DFT results

Crystal; Space group; System; Functional; Result; expt.
Cl6 N1 S2 Sb1; Immm; -; r2SCAN+D4; volume 25.7 A^3/atom; volume 26.22 Å³/atom (diffraction)
Ba1 H6 Pd3; P6/mmm; -; r2SCAN; volume 13.3 A^3/atom; -
Cr1 Li1 Se2; P-3m1; -; a test of r2SCAN's magnetic order (no splitting calculated); mean AM spin splitting at the HSE06 level 0.000 eV; -
Al1 Cr1 O3; R32; -; r2SCAN+rVV10; "maximum local magnetic moment 2.34 μB; magnetization 0.00 T; energy change from FM to the most stable non-FM ordering -50 meV per magnetic atom"; -
Nb7 Sn4 Ti5; P2; -; PBE; "mass per unit volume 7.66 g/cm^3; energy relative to competing phases 2 meV atom⁻¹; cohesive energy 5.72 eV atom⁻¹; total density of states (TDOS) at E_F 1.61 per eV per atom"; -
Au3 Cs1 Te2; P-3m1; -; r2SCAN; formation enthalpy -0.45 eV atom⁻¹; -
Be2 Mg1 P2; P-3m1; -; DD-r2SCANH; calculated electronic band gap 1.58 eV; -
F4 K1 Tl1; I41/amd; -; r2SCAN; volume 14.9 A^3/atom; -
Ca2 Fe1 O6 Ti1; P21/c; -; r2SCAN+U; volume 11.0 A^3/atom; -
Co1 Mn2 Pt1; Fm-3m; -; r2SCAN; volume 13.4 A^3/atom; -
Hf1 Rh2 Sb2 Ti1; I-42d; -; r2SCAN; magnetic moment per atom 0.00 μB/atom; -
KAsO2; Ibam; -; r2SCAN; volume 18.4 A^3/atom; KAsO2 (Pbcm): volume 18.03 Å³/atom (diffraction)
K2 Mo3 Se6 W3; P31m; -; r2SCAN+rVV10; formation enthalpy -0.69 eV atom⁻¹; -
LuThPd2; Amm2; -; PBEsol; isochoric thermal pressure coefficient γ_V at 300 K calculated with PBEsol 2.97 MPa/K; -
Cs2LiInCl6; P-3m1; -; HSE06; calculated electronic band gap 5.06 eV; -
β-Rb2C2O4; -; -; r2SCAN+rVV10; formation enthalpy -1.71 eV atom⁻¹; -
As1 Ba1 Be1 H1; P4/nmm; non-spin-polarized; PBE; volume 19.4 A^3/atom; -
Fe1 Ir4 Mn5; I41md; -; r2SCAN; "mass per unit volume 13.51 g/cm^3; cohesive energy 5.30 eV atom⁻¹; total density of states (TDOS) at E_F 0.599 per eV per atom"; -
Ga1 Sc2 Zn1; Fm-3m; -; PBE; "mass per unit volume 4.97 g/cm^3; energy relative to competing phases -21 meV atom⁻¹; cohesive energy 3.51 eV atom⁻¹; total density of states (TDOS) at E_F 0.74 per eV per atom"; -
Au2 K2 S4 Sn1; C222; -; r2SCAN; "mass per unit volume 4.87 g/cm^3; energy relative to competing phases 51 meV atom⁻¹; cohesive energy 3.38 eV atom⁻¹"; Au2 K2 S4 Sn1 (triclinic, P-1): density 4.941 g/cm³ (X-ray density)
Ba1 Li1 P7; P-1; -; r2SCAN; magnetic moment per atom 0.00 μB/atom; -
As2 Fe4 Hf1; P42/mnm; -; r2SCAN; volume 13.9 A^3/atom; -
Ge1 Li2 O6 Te1; R3; -; r2SCANh; calculated electronic band gap 5.20 eV; band gap 4.65 eV (powder, diffuse reflectance)
EuAcO2Se; P3m1; -; r2SCAN; formation enthalpy -3.02 eV atom⁻¹; -
Mn2 O6 Ta1; Cmmm; -; r2SCAN+U; "maximum local magnetic moment 3.46 μB; magnetization 0.86 T; magnitude of the spin polarisation of the Fermi-level density of states 100 %; energy change from FM to the most stable non-FM ordering 10 meV per magnetic atom"; -
La2NiO3F2; Cccm; -; r2SCAN+U; "mass per unit volume 6.60 g/cm^3; energy relative to competing phases 108 meV atom⁻¹"; -
Be5 Ge3 N10 Si2; P1; -; PBE; formation enthalpy -0.81 eV atom⁻¹; -
Al1 Cl7 Na1 Sb1; Cc; -; PBE; volume 34.4 A^3/atom; -
Fe2 O5 Sr2; I4/mmm; -; r2SCAN; "maximum local magnetic moment 3.43 μB; magnetization 0.00 T; energy change from FM to the most stable non-FM ordering -302 meV per magnetic atom"; Fe2 O5 Sr2 (Pnma): ordered moment 4.5 μB (for Fe, 77 K)
Fe2SiO4; Pnma; -; r2SCAN+U; formation enthalpy -2.20 eV atom⁻¹; formation enthalpy -1477 kJ/mol, or -2.187 eV/atom (fayalite, 298 K)
Fe1 Ir1 O6 Y1; P312; -; r2SCAN+U; volume 12.3 A^3/atom; -
WB2PS3; P-3m1; -; r2SCAN+rVV10; volume 15.0 A^3/atom; -